Calculated properties

At the AM05+SOC level, intermetallic TiVCu₂ (Pmm2, #25) shows an electronic density of states near the Fermi level (within about 0.2 eV) of 0.794 states/eV per atom and a ⟨v_F⟩ of 3.270 10⁵ m/s.
At the r²SCAN level, SnC (tin monocarbide) (R3m, #160) shows a mean atomic volume of 16.1 Å³/atom.
Experiment gives Ba2LaRuO6 (P-1) a volume of 15.59 Å³/atom (diffraction). According to vdW-DF-cx, Ba2LaRuO6 (P-1) has a mean atomic volume of 15.6 Å³/atom.
According to GGA-PBE, the copper germanide Cu₅Ge₂ (R3̄m, #166) (under biaxial strain of -1.2% in the (0001) plane) has an electronic density of states near the Fermi level (within about 0.2 eV) of 0.320 states/eV per atom, an energy difference ΔE with respect to the unstrained lattice of 3.117 meV/atom and a mean in-plane stress (negative in compression) of -2.722 GPa.
According to GGA-PBEsol, hcp iridium (at a pressure of 5 GPa) has an electronic density of states near the Fermi level (within about 0.2 eV) of 1.120 states/eV per atom.
According to MACE-MPA-0 (machine-learned potential), ZnS (zinc(II) sulfide) (P3m1, #156) (under biaxial strain of -2.4% in the (0001) plane) has an energy difference ΔE with respect to the unstrained lattice of 11.42 meV/atom and a mean in-plane stress (negative in compression) of -3.914 GPa.
According to GGA-PBE, TiNbSiGe (Pmm2) (-2% biaxial strain in the (001) plane) has a mean atomic volume of 15.8 Å³/atom.
At the GGA-PBE level, In2GaAl2P5 (Cm) (-2% biaxial strain in the (010) plane) shows a maximum first-shell bond length around phosphorus of 2.544 Å and a lattice strain Δd/d_0 of the (010) planes of 1.334 %.
According to r²SCAN+rVV10, the indium gallium selenide InGa₃Se₄ (P3m1, #156) (under biaxial strain of -1% in the (0001) plane) has a m_e* of 0.14 m0.
In experiments on LaBi (rock salt (B1), Fm-3m), the bulk modulus is 52 GPa (powder, high-pressure synchrotron XRD). At the GGA-PBEsol level, B1 lanthanum monobismuthide (using the LaSb cell parameters) shows a bulk elastic modulus of 65 GPa.
According to GGA-PBE, the tungsten molybdenum oxide W₃MoO₁₂ (Pmm2, #25) (uniaxial strain ∥ [010]: +0.8%) (remark: doubtful) has a m_e* of 0.24 m0.
According to SevenNet-l3i5 (machine-learned potential), Ge₃Si₁₁ (R3m, #160) (uniaxial strain ∥ [0001]: +1%) has a mean atomic volume of 21.2 Å³/atom.